With PET-MAD-S 1.6 (machine-learned potential), we obtain for a NaBiSSe(112̄0) slab in R3m (slab thickness = 6.1 Å) a surface energy γ of 0.60 J/m^2.
Calculations on a 2D sheet of TaRhS₄ with HSE yield an E_vac − E_VBM of 6.45 eV.
With PW91, we obtain for GeSc₂Te₄ in I4̄m2 (remark: doubtful: it includes the strain energy of another functional's geometry) a ΔH_f of -0.78 eV/atom.
With DFT-LDA, we obtain for K₃SO₂ in P3 a volume per atom of 20.3 A^3/atom.
Calculations on a delafossite silver chromite(101̄0) slab in R3̄m (slab thickness = 4.4 Å) with GGA-PBE (remark: not the ground state) yield a work function Φ of 4.42 eV.
With GGA-PBEsol, we obtain for a neutral vacancy on the scandium sublattice (site 3 of 3) in Sc₃InAl₂N₆ in P3m1 (48-atom host supercell) a calculated largest energy gap near the Fermi level of 0.646 eV and a calculated E_LUMO − E_HOMO of 0.000 eV.
Calculations on ordered Mg₂.₅Zn₂.₅Ag in Pm with PET-OMAD-S (machine-learned potential) yield an isotropic shear modulus μ (Hill approximation) of 24.86 GPa and a polycrystalline Young's modulus (Hill) of 65.00 GPa.
With MACE-MPA-0 (machine-learned potential), we obtain for GeSi5C5Sn in P3m1 an elastic stiffness coefficient c44 of 68.78 GPa.
Calculations on a zinc-blende aluminum arsenide(110) slab (slab thickness = 8.1 Å) with HSE06@PBE yield a calculated electronic band gap of 1.89 eV. Experiment gives bulk AlAs (F-43m) a band gap of 2.16 eV.
With GGA-PBEsol, we obtain for a PdAu(112̄0) slab in R3̄m (slab thickness = 7.1 Å) an average nearest-neighbour interatomic distance of 2.726 angstrom, a film thickness (nucleus to nucleus) of 5.572 angstrom and a shortest nearest-neighbor distance of 2.679 angstrom.
Calculations on an AgIn₂(101̄1) slab in P3̄m1 (slab thickness = 10.7 Å) with GGA-PBE yield a surface energy γ of 0.48 J/m^2.
With vdW-DF-cx, we obtain for LaPd₂P₂ in Fmmm a calculated electronic band gap of 0.00 eV.
Calculations on an ordered Ge₀.₅Si₀.₅O₂(100) slab in Cmmm (slab thickness = 12.1 Å) with GGA-PBE yield an electron affinity of 5.20 eV.
With SCAN, we obtain for the (110) surface of NbAs in I41md (7.3 Å film) (remark: doubtful: it includes the strain energy of another functional's geometry) a surface energy γ of 2.03 J/m^2.
With MS2, we obtain for ordered Ta₀.₂₅Nb₀.₇₅Co₂ in P4̄m2 a density of states N(E) averaged over approximately E_F ± 0.4 eV of 1.276 states/eV per atom.
Calculations on the (11-20) surface of GaAlAs2 in P3m1 (4.0 Å film) with PBE+D3 yield an electron affinity of 3.55 eV.